Crystal & Space group & System & Theory & Remark & Calculated smallest direct gap [eV] & observed \\
\hline
PbZnSeTe & R3m & - & PBEsol & - & 1.129 & - \\
titanium orthosilicate & C2 & +1.5% (001) biaxial strain & PBE & - & 3.723 & - \\
LiBeAs & P4/nmm & uniaxial strain ∥ [100]: +1% & PBE0@PBE & - & 2.539 & - \\
GeSi$_2$O$_6$ & C2 & - & HSE06 & - & 6.695 & - \\
AlBiO$_2$Te & I4mm & - & r²SCAN & - & 1.902 & - \\
ScGaN$_2$ & P3m1 & - & PBEsol & - & 2.404 & - \\
magnesium metatitanate & I4/mcm & - & rVV10 & - & 2.164 & MgTiO3 (R-3): band gap 3.7 eV (298 K) \\
LiAg3Cl2Br2 & P4mm & +2% uniaxial strain along [100] & PBE & - & 2.391 & - \\
W2S3Se & P-3m1 & +2.4% biaxial strain in the (0001) plane & r2SCAN+rVV10 & - & 1.440 & - \\
ScAl$_5$N$_6$ & C2/m & uniaxial strain ∥ [010]: +2% & HSE06 & - & 4.417 & - \\
RbH$_8$InN$_4$ & P4/n & +0.75% (001) biaxial strain & PBE & - & 2.787 & - \\
AuAlAsCl & R3m & - & PBEsol+D3(BJ) & - & 0.695 & - \\
rutile stannic oxide & P4$_2$/mnm & uniaxial strain ∥ [100]: +2% & LDA & - & 0.810 & unstrained SnO2 (rutile, P42/mnm): band gap 3.5 eV \\
KScHf$_2$O$_6$ & Amm2 & - & r²SCAN & - & 4.254 & - \\
CrGa$_2$B$_2$ & Imm2 & - & RPBE & doubtful: the gap is so narrow that the bands may be crossed or inverted & 0.214 & - \\
AlF3 & Pm-3m & - & GW (G₀W₀@PBEsol) & - & 13.16 & AlF3 (R-3c): band gap 11.0 eV (approximate value) \\
TiSi$_2$C$_3$ & P3m1 & - & rVV10 & - & 1.262 & - \\
Cd$_6$Se$_5$Te & Cm & +1.5% (010) biaxial strain & PBE0@PBE & - & 1.622 & - \\
Cd$_2$Zn$_2$S$_3$Se & P3m1 & +1.5% (0001) biaxial strain & PBE+U & - & 0.919 & - \\
SnGeSe$_2$ & Cmc2$_1$ & +2.4% (100) biaxial strain & LDA & - & 0.345 & - \\
Li$_2$ScAlO$_4$ & P-3m1 & - & r²SCAN & - & 4.144 & - \\
Cd$_3$HgTe$_4$ & Cm & +2% (100) biaxial strain & HSE06@PBE & - & 0.707 & Cd0.75Hg0.25Te (alloy, F-43m): optical gap 1.03 eV (film, electrodeposited, annealed at 300 C, optical absorption) \\
Ta2O5 & Pmmn & on the lattice of V2O5 & PBE0 & - & 5.045 & unstrained Ta2O5 (Amm2): band gap 4.0 eV (powder, diffuse reflectance) \\
Zn$_2$SSe & P3m1 & - & GW (G₀W₀@LDA) & - & 2.125 & - \\